Calculated properties

compound; symmetry; theory; calculated band gap [eV]; measured
Cu4Pt3; C2/m, No. 12; HSE12s; 0.00; -
GeHg2Te4; Fmm2, No. 42; AM05; 0.72; GeHg2Te4 (I-4): band gap 0.4 eV (polycrystal, Goldsmid-Sharp estimate from the measured Seebeck maximum)